We ran HSE06 on Ti₄Pd₃CaO₁₂ [Im3̄] and found that its computed lowest direct bandgap is 2.14 eV. When Al₂HgTeSe₃ [P1] is calculated with HSE06, the computed lowest direct bandgap is 2.18 eV and the computed band gap with SOC is 2.04 eV. We ran HSE06 on SnAl₁₂Sr₈O₂₄ [Pm3̄m] and found that its computed lowest direct bandgap is 1.58 eV and its computed band gap with SOC is 1.48 eV. We ran HSE06 on Sn₂KI₄Br [Cmcm] and found that its computed lowest direct bandgap is 1.87 eV. When PdK₂S [Cmcm] is calculated with HSE06, the computed lowest direct bandgap is 1.22 eV. We ran HSE06 on AlMg₃Te₄ [P2/m] and found that its computed lowest direct bandgap is 2.44 eV and its computed band gap with SOC is 2.31 eV. When InBO₃ [P3̄1c] is calculated with HSE06, the computed lowest direct bandgap is 5.09 eV, the computed band gap with SOC is 4.56 eV, the ρ_calc is 5.47 g/cm3 and the E_hull (compound itself excluded from the hull) is 22 meV atom⁻¹. Measurements on InBO3 (calcite type, R-3c) find a band gap of 5.3 eV (powder). We ran HSE06 on Ca3N2 [C2/m] and found that its computed lowest direct bandgap is 2.48 eV. As measured, Ca3N2 (α, anti-bixbyite, Ia-3) has a band gap of 1.55 eV. We ran HSE06 on Cr₅Bi₂O₁₈ [P1] and found that its computed lowest direct bandgap is 3.01 eV and its computed band gap with SOC is 2.87 eV. We ran HSE06 on Li₂O [P4₂/mnm] and found that its computed lowest direct bandgap is 5.21 eV. We ran HSE06 on HfCu₂Si₂S₆ [C2] and found that its computed lowest direct bandgap is 2.06 eV and its computed band gap with SOC is 1.97 eV. We ran HSE06 on monoclinic Cu₂GeS₃ [Cc] and found that its computed lowest direct bandgap is 1.23 eV and its computed band gap with SOC is 1.22 eV. In the lab, it shows a band gap of 1.59 eV (exciton photoluminescence).